GaIn<sub>5</sub>P<sub>6</sub> (P3m1) was studied in DFT (LDA) (remark: doubtful: the gap is so narrow that the bands may be inverted), where its directionally averaged hole effective mass (harmonic mean) equals 0.089 m_e.

Within optB88-vdW, ZrTi2Te6 (P-31m) is found to have an enthalpy of formation of -0.78 eV per atom.

Within DFT-r2SCAN, Hg<sub>3</sub>BeSeTe<sub>3</sub> (R3m) (remark: without LO-TO splitting) is found to have a maximum zone-center phonon frequency (no LO-TO splitting) of 458 cm-1.

AlWTaTi (P4mm) was studied in DFT-r2SCAN, where its DOS near E<sub>F</sub> (about ±0.4 eV) equals 0.527 states/eV per atom and its highest Γ-point phonon frequency of the simulation cell equals 334.4 cm-1.

Within DFT-PBEsol, MoPbF<sub>6</sub> (R-3) (remark: without LO-TO splitting) is found to have a maximum zone-center phonon frequency (no LO-TO splitting) of 601 cm-1.

Experiment gives NbTe2 (C2/m) a volume of 26.20 Å³/atom (diffraction). NbTe<sub>2</sub> (R3m) was studied in HSE06+D3(BJ), where its V/N equals 24.2 Å3/atom.

Within DFT-PBEsol, Sn2Si2CGe3 (Amm2) (-3% uniaxial strain along [001]) is found to have a strain energy per atom of 3.944 meV atom⁻¹ and a σ (uniaxial, tension positive) of -1.981 GPa.

Within PET-MAD-S 1.6 (machine-learned potential), Sn<sub>4</sub>CdZn<sub>3</sub>Sc<sub>4</sub> (Imm2) is found to have a V/N of 20.2 Å3/atom.

NdHI<sub>2</sub> (P6<sub>3</sub>/mmc) (+1.5% [11-20]/[0001] shear strain) was studied in r2SCANh (remark: doubtful: the run may have ended in a false, metastable or unconverged electronic or spin state), where its computed E<sub>g</sub> equals 2.09 eV.

Ta<sub>2</sub>BaK<sub>2</sub>O<sub>7</sub> (I4/mmm) was studied in r2SCAN+D3(BJ), where its enthalpy of formation equals -3.03 eV per atom.

AgCu (P-3m1) was studied in DFT-r2SCAN, where its ρλ product along [001] equals 8.435 10⁻¹⁶ Ω m².

InNiSb (F-43m) was studied in DFT-PBEsol, where its DOS near E<sub>F</sub> (about ±0.2 eV) equals 0.368 states/eV per atom, its avg. Fermi velocity v<sub>F</sub> equals 7.498 10⁵ m/s, its Voigt–Reuss–Hill shear modulus equals 37.54 GPa, its polycrystalline Young's modulus (Hill) equals 99.67 GPa, its elastic stiffness c11 equals 158.2 GPa and its elastic stiffness c12 equals 65.40 GPa.